{"compound": "In7AlN8", "space_group": "Amm2", "method": "DFT (PBEsol)", "Voigt–Reuss–Hill shear modulus [GPa]": 57.54, "Hill-averaged Young's modulus [GPa]": 152.1, "νH": 0.321, "empirical-model Hv [GPa]": 8.689, "longitudinal acoustic velocity (polycrystalline average) [km/s]": 5.744, "vt (polycrystal) [km/s]": 2.948}
{"compound": "MnNi3Se2S2", "space_group": "Cmm2", "system": "cell parameters taken from CoNi3Se2S2", "method": "DFT (LDA)", "theoretical VBM–CBM gap [eV]": 0.0}
{"compound": "MoBiF6", "space_group": "R-3", "method": "mBJ", "electron effective mass [m0]": 0.97}
{"compound": "ZnHgSSe", "space_group": "P2/m", "method": "WC", "theoretical VBM–CBM gap [eV]": 0.0}
{"compound": "LuHgPb", "space_group": "P63/mmc", "method": "DFT (r2SCAN)", "formation energy from the elements [eV/atom]": -0.2}
{"compound": "SrCaSb4O8", "space_group": "Cm", "method": "HSE06+D3(BJ)", "theoretical VBM–CBM gap [eV]": 3.8}
{"compound": "Pd3Te8", "space_group": "R-3", "system": "[0001] axis strained uniaxially by +2.4%", "method": "DFT (PBEsol)", "density of states N(E) averaged over approximately EF ± 0.4 eV [states/eV per atom]": 0.506, "total energy per atom referenced to zero strain [meV/atom]": 3.869, "uniaxial stress (+ tensile, − compressive) [GPa]": 1.916}
{"compound": "FeB-type hafnium monosilicide", "expt.": "volume = 16.97 Å³/atom (diffraction)", "method": "DFT (PBEsol)", "cell volume per atom [Å³/atom]": 17}
{"compound": "BaBi", "space_group": "P63/mmc", "method": "DFT (PBEsol)", "cell volume per atom [Å³/atom]": 43}
{"compound": "Ta2Ru3", "space_group": "C2/m", "method": "DFT (PBEsol)", "cell volume per atom [Å³/atom]": 15}
{"compound": "BaSrCa4P2Bi2", "space_group": "I4mm", "method": "DFT (PBEsol)", "C13 [GPa]": 16.92, "C33 [GPa]": 32.49, "C44 [GPa]": 8.18, "νH": 0.284, "longitudinal acoustic velocity (polycrystalline average) [km/s]": 3.430, "vt (polycrystal) [km/s]": 1.884}
{"compound": "CoPd5", "space_group": "R32", "system": "P = 3 GPa", "method": "BLYP", "magnetic moment [μ_B/atom]": 0.6}
{"compound": "AuCuFe2O4", "space_group": "P-6m2", "system": "on the lattice of AgCuFe2O4", "method": "LDA+U", "remark": "doubtful: a control may not isolate what it is meant to, or may not be quite as described", "theoretical VBM–CBM gap [eV]": 0.0}
{"compound": "NiHf", "space_group": "R-3m", "method": "r2SCAN+rVV10", "density of states N(E) averaged over approximately EF ± 0.2 eV [states/eV per atom]": 0.617, "mean carrier speed at the Fermi energy [10⁵ m/s]": 4.930}
{"compound": "Cd3HgS3Se", "space_group": "P4/mmm", "method": "DFT (LDA)", "density of states N(E) averaged over approximately EF ± 0.2 eV [states/eV per atom]": 0.187}
{"compound": "ZrRuCoGa", "space_group": "P4/nmm", "method": "DFT (r2SCAN)", "remark": "doubtful", "highest spin magnetic moment among all atomic sites [μB]": 0.715}
{"compound": "LiAl2", "space_group": "Fm-3m", "method": "DFT (PBEsol)", "C44 [GPa]": 20.37, "νH": 0.342, "longitudinal acoustic velocity (polycrystalline average) [km/s]": 5.976, "vt (polycrystal) [km/s]": 2.928, "θD from elastic constants [K]": 376.7}
{"compound": "Nb3In", "space_group": "Pm-3n", "system": "-2% biaxial strain in the (001) plane", "method": "DFT (r2SCAN)", "density of states N(E) averaged over approximately EF ± 0.2 eV [states/eV per atom]": 1.338, "total energy per atom referenced to zero strain [meV/atom]": 11.52, "mean in-plane stress σ∥ (positive = tensile) [GPa]": -5.088}
{"compound": "TaPt3Se8", "space_group": "C2/m", "system": "[001] axis strained uniaxially by +0.8%", "method": "HSE06+D3(BJ)", "density of states N(E) averaged over approximately EF ± 0.4 eV [states/eV per atom]": 0.231, "total energy per atom referenced to zero strain [meV/atom]": 0.445, "uniaxial stress (+ tensile, − compressive) [GPa]": 0.831}
{"compound": "Rh2Ag", "space_group": "P-3m1", "method": "RPA@PBEsol", "remark": "doubtful: it includes the strain energy of another functional's geometry", "formation energy from the elements [eV/atom]": 0.2}
{"compound": "Ti7Mo6", "space_group": "R-3m", "system": "biaxially strained by +1.5% in the (0001) plane", "method": "DFT (r2SCAN)", "lattice strain perpendicular to the (0001) planes [%]": -1.494}
{"compound": "C12H16Cl2AuN4O2", "space_group": "P-1", "method": "HSE06+D3(BJ)", "remark": "doubtful: a missing or small moment may come from starting with too little spin, or none", "formation energy from the elements [eV/atom]": -0.2}
{"compound": "Rb2CaMgSb2", "space_group": "Ima2", "method": "PET-MAD-S 1.6 (machine-learned potential)", "cell volume per atom [Å³/atom]": 37}
{"compound": "BaCa4Bi2O2", "space_group": "Pmm2", "method": "HLE17", "electron effective mass [m0]": 0.22}